Simulation summary

Compound  Symmetry  System  expt.  Functional  Result
InPdLu (30-32) surface  P-62m  -  -  DFT (r2SCAN)  electron work function 3.83 eV
TlPt<sub>8</sub>Ba<sub>3</sub>  R3m  neutral barium vacancy  -  DFT-PBEsol  change in net spin moment caused by a single vacancy 0.00 μ_B
Zn<sub>16</sub>Si<sub>16</sub>Sb<sub>31</sub>N (210) surface  C2  -  -  DFT (r2SCAN)  specific surface energy 0.61 J m⁻²
GaPt<sub>4</sub>Ni<sub>4</sub>  I4/mmm  -  -  DFT (r2SCAN)  modulus of elasticity in shear 91 GPa; E 240 GPa
BiNi2Te2  P63/mmc  (0001) surface, no spin  -  r2SCAN+rVV10  specific surface energy 0.26 J m⁻²
Zr<sub>5</sub>C<sub>4</sub>  P-1  -  -  DFT (r2SCAN)  magnetization M 0.00 Bohr magnetons per atom
Ga<sub>5</sub>Rh<sub>6</sub>Fe  Cmmm  -  -  DFT (r2SCAN)  compression modulus 215 GPa
SnNiMg<sub>4</sub>  Immm  -  -  DFT (r2SCAN)  crystallographic density D<sub>x</sub> 3.74 g/cc; energy above the convex hull of competing phases 42 meV atom⁻¹; E<sub>coh</sub> 2.60 eV per atom; electronic DOS g(E<sub>F</sub>) 0.24 per eV per atom
BeY<sub>2</sub>CaO<sub>5</sub>  Pna2<sub>1</sub>  -  -  DFT (r2SCAN)  crystallographic density D<sub>x</sub> 5.08 g/cc; energy above the convex hull of competing phases 27 meV atom⁻¹; E<sub>coh</sub> 6.65 eV per atom
Cd4TeSeS2  I-42m, tetragonal  -  -  r2SCAN+rVV10  crystallographic density D<sub>x</sub> 5.33 g/cc; energy above the convex hull of competing phases 24 meV atom⁻¹; E<sub>coh</sub> 2.76 eV per atom
NbAgO<sub>3</sub>  C2/m  -  NbAgO3 (Pbcm): band gap = 2.8 eV (polycrystal, UV-vis absorption)  hybrid DFT (HSE06)  calculated lowest direct bandgap 3.14 eV
PtFe<sub>4</sub> (100) surface  I4/m  -  -  BEEF-vdW, on RPBE's structures  adsorption energy ΔE_H calculated with the BEEF-vdW functional -0.39 eV; adsorption energy ΔE_N calculated with the BEEF-vdW functional -0.48 eV; difference in adsorption energies ΔE<sub>ads</sub>(H) − ΔE<sub>ads</sub>(N) at the BEEF-vdW level 0.09 eV